Simulation summary

formula & space group & system & functional & remark & result & experiment \\
\hline
Ni4GeSn & P-6m2 & at 5 GPa & AM05 & - & density of states within about 0.2 eV of the Fermi level 0.609 states/eV per atom & - \\
MgAu2Al & P63/mmc & -1% uniaxial strain along [0001] & DFT-PBE & - & uniaxial stress, positive in tension -1.511 GPa & - \\
ordered Mg0.25Cd0.25Zn0.5Se & #6 & - & DFT-PBE & - & density 4.683 g/cm³; mean distance to the nearest neighbour 2.519 Å; lattice constant a 5.904 Å; lattice constant b 4.172 Å; lattice constant c 8.398 Å; β of the conventional cell 90.02 ° & - \\
cubic yttrium oxide fluoride & #216 & - & HSE06@PBE & - & computed smallest direct gap 7.679 eV & YOF (R-3m): band gap = 7.2 eV (powder) \\
Zr3MoC4 & C2/m & +4.5% uniaxial strain along [001] & MACE-MPA-0 (machine-learned potential) & - & volume 12.6 Å³ per atom & - \\
GeSi2O6 & #5 & -1.5% uniaxial strain along [001] & DFT-PBE & - & energy relative to the unstrained cell 0.983 meV/atom; uniaxial stress, positive in tension -1.292 GPa & - \\
ordered Hf0.25Zr0.5Ti0.25O2 & #8 & - & DFT-PBEsol & - & formation energy -3.44 eV per atom & - \\
rutile hafnium(IV) oxide & - & - & DFT-PBEsol & doubtful & shear modulus (Hill average) 103.0 GPa; Young's modulus (Hill average) 267.6 GPa; elastic constant C11 275.1 GPa & HfO2 (P21/c): shear modulus = 109.2 GPa (powder, sonic resonance at room temperature); HfO2 (phase not stated): Young's modulus = 220 GPa \\